Al4Hf3C6 (space group R-3m), neutral O interstitial, 52-atom cell, from the pure elements / DFT-PBEsol / E_form: -0.68 eV
monoclinic C3Ge2Si (space group No. 8), neutral hydrogen interstitial (H_i), 36-atom cell, chemical potentials of the pure elements / DFT-PBE / E_form: 1.78 eV
chalcopyrite AgGaS2 (space group No. 122) / DFT-PBE / cell volume per atom: 22.1 Å³/atom; vs experimental value: volume 21.15 Å³/atom (diffraction)
rhombohedral C2MoTi (space group No. 166), (11-20) surface plane, d_slab = 7.6 Å / DFT (LDA) / E_vac − EF: 4.32 eV
monoclinic AsPS6V2 (space group No. 8) / DFT (LDA) / magnetization M: 0.40 μB/atom
As2S3 (space group P21/c), sheet, 1 layer / PBE+D3 / EA: 3.48 eV
orthorhombic Al5Cu3 (space group No. 25), gallium on the aluminum site (GaAl) (site 3 of 4), doped with 20% gallium / DFT-PBE (remark: doubtful) / lattice parameter c: 5.370 Å
CrCoCu (space group Imm2) / DFT-PBEsol / near-Fermi-level density of states (DOS, window half-width ≈ 0.2 eV): 0.941 states/eV per atom / average Fermi velocity: 2.497 10⁵ m/s
monoclinic Mo2S4Se2V (space group No. 8), two-dimensional structure, 2-layer-thick film / PBE+D3(BJ) / mean nearest-neighbour distance: 2.395 Å / thickness between the outermost atoms: 9.268 Å / mean interlayer distance: 5.992 Å
monoclinic Ge2SSe3Sn2 (space group No. 6), two-dimensional structure, 2-layer-thick film / rev-vdW-DF2 / cleaving energy: 0.56 J/m^2
monoclinic C3O8Sn (space group No. 5), gallium on the carbon site (GaC) (site 1 of 2), sublattice concentration 1/6 / DFT-PBEsol / calculated maximum bandgap in the neighbourhood of the Fermi energy: 1.816 eV / calculated E_LUMO − E_HOMO: 0.398 eV
rhombohedral AlTa (space group No. 166) / DFT-PBE / unit-cell edge length a: 2.920 Å / lattice parameter c: 14.07 Å / D_calc: 9.968 g/cm3 / mean nearest-neighbour distance: 2.888 Å / closest atom–atom distance: 2.888 Å